1. half-Heusler LaPdBi: r2SCANh volume 27.5 Å³ per atom
2. argyrodite-type Ag₈TiS₆: r2SCAN+rVV10 theoretical least direct gap 0.90 eV
3. Ge₂SiSe₆ (C2/c): G0W0 with spin-orbit coupling theoretical band gap 2.37 eV
4. CaMg₃Si₄O₁₂ (C2): HSE06 theoretical least direct gap 6.80 eV
5. Hf₂Se₃ (Cc): r2SCAN+rVV10 bulk modulus 79 GPa
6. GaAl₇O₁₂ (R3̄), Naᵢ defect: the study of a defect (r2SCAN, against HSE06's band edges, with one trapped carrier's self-interaction removed) defect's formation energy in mid-gap, under the growth that favours it 4.03 eV, interstitial's formation energy in mid-gap, from its element 2.69 eV
7. In3AlO6 (R-3), pH: 7: a Pourbaix diagram (r2SCAN, with tabulated energies of ions and oxides) driving force to decompose in water at pH 7 and 1.23 V 0.06 eV per atom, share of its atoms other than O and H that dissolve or leave as gas at pH 7 and 1.23 V 0.00 %, volume of the solids with oxygen that it turns into at pH 7 and 1.23 V, over its own 2.0
8. Ca2Pt7InP3 (I-4m2), (116) surface: r²SCAN work function 4.38 eV
9. LiPd₃Si₂(100) slab (P2₁/m): r²SCAN surface energy 0.94 J/m²
10. Y3Hf4N8 (C2/m): r²SCAN net moment 0.00 μB per atom
11. Fe₃Pd₁₃ (Amm2): r²SCAN energy of the cheapest swap of two unlike atoms -0.14 eV
12. Ti₃S (Cmcm): RPBE (remark: −2.60 eV on another face) adsorption energy of Cl by RPBE -2.37 eV
13. SrBi₂O₄ (C2/m), Fe_Bi defect: the study of a defect (r2SCAN+rVV10, against HSE06's band edges) defect's formation energy in mid-gap, under the growth that favours it 1.29 eV
14. Pt2Cu13 (P-1), (221) surface: r²SCAN surface energy 1.56 J/m²
15. Be8Ge8BiAs3P12 (C2): r2SCANh energy of formation -0.27 eV per atom
16. D022 VNi3 (I4/mmm): r²SCAN bulk modulus 241 GPa
17. Li₂ZnGeTe₄ (I4̄): derived from HSE06+D3, and from the study of doping limits (r2SCAN, against HSE06's band edges) span between the two doping limits 0.68 eV
18. Ca₂PI(101̄7) slab (R3̄m): r2SCAN+rVV10 surface energy 0.56 J/m²
19. Y6B (R-3), no spin: r²SCAN energy of formation 0.05 eV per atom
20. MgZrN₂ (I4₁/amd): HSE06 energy of formation -1.49 eV per atom
21. SmCrO₃ (samarium chromite) (Pnma): r2SCAN+U bulk modulus 201 GPa
22. LaAuGe(101̄2) slab (P6₃mc): RPBE adsorption energy of N by RPBE -0.41 eV
23. Cu₄TiSe₄ (I4̄2m): r2SCAN+rVV10 bulk modulus 74 GPa
24. Sn₂₃Ge₈RuTe₃₂ (Cm): r2SCAN+rVV10 shear modulus 22 GPa, Young's modulus 56 GPa